Computed values

## RbAu₃PI (P3m1, #156), under +1.5% shear between [112̄0] and [0001]
HSE06 results
calculated band gap: 0.65 eV

## HfNb3Si3Ge (Pm)
GGA-PBEsol results
calculated band gap: 0.00 eV

## ZrO2 (P42/nmc), -3.6% biaxial strain in the (110) plane
GW (G₀W₀@PBE) results
calculated band gap: 5.18 eV
measured: unstrained ZrO2 (tetragonal, P42/nmc): band gap 5.8 eV

## Hf₃Si₃N₈ (C2, #5), at 10 GPa
HSE06@PBE results
calculated band gap: 2.93 eV

## cinnabar HgTe
GGA-PBE results
remark: doubtful
calculated band gap: 0.57 eV
measured: HgTe (phase not stated): band gap 0.0 eV (zero-gap material)

## ordered Ba₀.₅Ca₀.₅MnBi₂ (P4mm, #99)
GGA-PBE results
remark: not the ground state
calculated band gap: 0.00 eV

## B20 NiSi (P213), +2% biaxial strain in the (001) plane
LDA results
calculated band gap: 0.00 eV
measured: unstrained NiSi (Pnma): band gap 0 eV (metallic, no gap)

## TiSi₃O₈ (P6̄m2, #187), P6̄m2-type order, 30% pairs of dissimilar atoms
AM05+U results
calculated band gap: 4.32 eV

## SrCa2F6 (I4/mmm), +3% uniaxial strain along [100]
GW (G₀W₀@PBEsol) results
calculated band gap: 10.30 eV

## NbMoS₄ (P6̄m2, #187), at 0.5 GPa
r2SCAN+D3(BJ)-ATM results
calculated band gap: 0.00 eV

## ordered InCl₀.₅I₀.₅ (Amm2, #38), +1.2% (001) biaxial strain
LDA results
calculated band gap: 0.65 eV

## Ge3Si7 (R3m), on the lattice of Sn3Si7
HSE06 results
calculated band gap: 1.17 eV
measured: Si0.70Ge0.30 (alloy, amorphous): optical gap 1.5 eV (film, hydrogenated amorphous alloy)

## HfS3, sheet, on the lattice of TiS3
r²SCAN results
calculated band gap: 0.64 eV

## MgSO4 (Cmcm), +1.8% shear strain between [010] and [100]
HSE06@PBE results
calculated band gap: 7.49 eV

## KLiTa2O6 (C2), +1% biaxial strain in the (010) plane
LDA results
calculated band gap: 4.10 eV

## Ag₂CdPb (F4̄3m, #216)
r²SCAN results
calculated band gap: 0.00 eV

## ordered Hf₀.₂₅Ti₀.₂₅Zr₀.₅O₂ (P4̄2m, #111), +1.5% uniaxial strain parallel to [001]
HSE06 results
calculated band gap: 5.04 eV

## MnRuAs (P6̄2m, #189), +3% (0001) biaxial strain
GGA-PBEsol results
calculated band gap: 0.00 eV

## TiSi₂O₆ (C222, #21)
HSE06 results
calculated band gap: 5.87 eV

## B₂NP (P3m1, #156)
r2SCAN+D3(BJ)-ATM results
calculated band gap: 0.00 eV

## Sc₂GeSiO₇ (Cm, #8)
PBE0 results
calculated band gap: 7.13 eV

## Ag₂S (Fm3̄m, #225)
r²SCAN results
calculated band gap: 0.00 eV
measured: Ag2S (monoclinic phase I (distorted anti-PbCl2 type), P21/c): band gap 0.9 eV (synchrotron IR transmission)

## ordered YTa₀.₅Nb₀.₅O₄ (Immm, #71)
HSE06@PBE results
calculated band gap: 4.41 eV

## BiAs5Se2Te7, sheet, on the lattice of BiSb5Se2Te7
HSE06 results
calculated band gap: 0.73 eV